Calculations on orthorhombic InAlPAs in Pmn2₁, no. 31 (keeping the InGaPAs lattice) with MACE-MPA-0 (machine-learned potential) (remark: without LO-TO splitting) yield a top optical phonon of 402 cm⁻¹.
Calculations on a free-standing 2D crystal of In₃GaTe₄ (uniaxial ε = +1.5% along the shortest lattice translation) with r2SCAN yield a mean electron mass of 0.20 electron masses.
With vdW-DF-C09, we obtain for monoclinic Li₂CrBr₄ in C2/m, no. 12 (under biaxial strain of +0.8% in the (010) plane) a largest spin moment on one atom of 3.703 μB.
Calculations on monoclinic WNb₂Ge₂Si₄ in C2/m, no. 12 with MS-B86bl (remark: doubtful: it includes the strain energy of another functional's geometry) yield an energy of formation of -0.33 eV per atom.
With HSE06, we obtain for orthorhombic CrNiSi in Pnma, no. 62 (FM configuration) a computed band gap of 0.00 eV.
Calculations on orthorhombic Pb₄S₃Te in Amm2, no. 38 with M06-HF yield a computed smallest direct gap of 5.479 eV.
Calculations on Pd4NiCuSn2 in Pmmm (+3% shear strain between [010] and [001]) with MACE-MPA-0 (machine-learned potential) yield an energy relative to the unstrained cell of 2.629 meV/atom and a shear stress of 1.800 GPa.
Calculations on orthorhombic PtCuPTe₂ in Cmc2₁, no. 36 (under biaxial strain of +1% in the (100) plane) with OFR2 yield a density of states within about 0.2 eV of the Fermi level of 0.255 states/eV per atom.
With r2SCAN, we obtain for tetragonal ZrHg₂Sb in I4̄m2, no. 119 a lattice constant a of 4.307 Å, a lattice constant c of 9.676 Å, a density of 11.36 g/cm³, a mean distance to the nearest neighbour of 3.046 Å, a shortest distance from Sb to its first shell of neighbours of 3.046 Å and a longest distance from Sb to its first shell of neighbours of 3.239 Å.
With r2SCAN, we obtain for tetragonal CuAlBr₄ (copper(I) tetrabromoaluminate) in I4̄, no. 82 (remark: doubtful) a hole mass (harmonic mean over directions) of 3.988 m_e.
Calculations on double perovskite Cs₂NaInBr₆ with r2SCAN yield a bulk modulus of 19 GPa.
Calculations on trigonal Ti₃VPt₂Si₃ in P3m1, no. 156 with rMS-RPBEl (remark: doubtful: it includes the strain energy of another functional's geometry) yield an energy of formation of -0.20 eV per atom.
Calculations on orthorhombic AgPSe in Pnma, no. 62 (under biaxial strain of +0.8% in the (001) plane) with MACE-MPA-0 (machine-learned potential) yield an energy relative to the unstrained cell of 0.423 meV/atom and a mean in-plane stress, positive in tension of 0.360 GPa.
Calculations on Ta2Pt2Se5Te3 in P3m1 with rVV10 (remark: without LO-TO splitting) yield a top optical phonon of 220 cm⁻¹.
Calculations on trigonal IrAgCoCu in P3m1, no. 156 with SevenNet-l3i5 (machine-learned potential) yield a lowest optical phonon at the zone centre (negative if imaginary) of 52.45 cm⁻¹.
Calculations on orthorhombic Mo₂Co₅Rh in Amm2, no. 38 (under biaxial strain of +1% in the (010) plane) with r2SCAN yield a net moment of 0.45 μB per atom.
Calculations on tetragonal Ta₂Se in P4/nmm, no. 129 (under biaxial strain of -2% in the (001) plane) with HSE06+D3(BJ) yield a volume of 16.8 Å³ per atom. Measurements on unstrained Ta2Se (P4/nmm) find a volume of 18.67 Å³/atom (diffraction).
With GFN1-xTB (tight binding), we obtain for bct Sn in I4/mmm an elastic constant C11 of 125.7 GPa, an elastic constant C12 of 173.1 GPa, an elastic constant C13 of 158.7 GPa, an elastic constant C33 of 270.8 GPa and an elastic constant C44 of 123.4 GPa.
With vdW-DF3-opt2, we obtain for rhombohedral CrRh in R3̄m, no. 166 (remark: not the ground state; doubtful) a volume of 12.7 Å³ per atom.
With PBEsol, we obtain for BaRa2Sc3Si3H3 in R3 (remark: doubtful: it relaxed to a cell whose proportions differ from the given one's by over 8%) a computed band gap of 0.23 eV.
With PET-MAD-S 1.6 (machine-learned potential), we obtain for cubic Cs₃PoF in Pm3̄m, no. 221 a lowest optical phonon at the zone centre (negative if imaginary) of 32.69 cm⁻¹.
With PBEsol, we obtain for Ca6W2N6O in R-3 (at 3 GPa) a hole mass (harmonic mean over directions) of 0.843 m_e and a median energy of the optical transitions of 4.772 eV.
Calculations on orthorhombic N (nitrogen) in Cmcm, no. 63 (external pressure of 3 GPa) with r2SCAN+D3(BJ) yield a lattice constant a of 4.253 Å, a lattice constant b of 5.409 Å, a lattice constant c of 5.153 Å and a density of 1.570 g/cm³. As measured, N2 (solid) at ambient pressure has a density of 1.03 g/cm³.
Calculations on cubic Rb₃VTe₄ in I4̄3m, no. 217 with HSE06 yield a computed smallest direct gap of 1.525 eV, an elastic constant C11 of 24.68 GPa, an elastic constant C12 of 4.03 GPa and an elastic constant C44 of -3.29 GPa.
Calculations on Co3Si in Pmmn with r2SCAN yield a net moment of 0.99 μB per atom.
Calculations on Ca2HgO2I2 in C2/m with LDA yield a computed band gap of 2.05 eV.
Calculations on rhombohedral CoAg₆ in R3̄m, no. 166 with PET-OMat-S (machine-learned potential) yield a volume of 17.1 Å³ per atom.
With r2SCAN, we obtain for monoclinic Mo₅Ni₂ in C2/m, no. 12 (external pressure of 6 GPa) a longest distance from Mo to its first shell of neighbours of 2.943 Å and a change in volume of -2.291 %.
Calculations on tetragonal Cs₂InH₅ in P4/mmm, no. 123 with PBEsol yield a bulk modulus of 17 GPa.
With r2SCAN, we obtain for LaCoZn3 in Pm-3m (at 15 GPa) (remark: doubtful) a net moment of 0.14 μB per atom.
Calculations on tetragonal W₂Ru₆SiGe₃ in I4mm, no. 107 with r2SCAN yield a volume of 13.7 Å³ per atom.
With GLLB-SC, we obtain for SrCu2O2 in I41/amd (+2.25% uniaxial strain along [110]) a computed smallest direct gap of 3.356 eV. Measurements on unstrained SrCu2O2 (tetragonal, I41/amd) find a band gap of 3.3 eV (direct).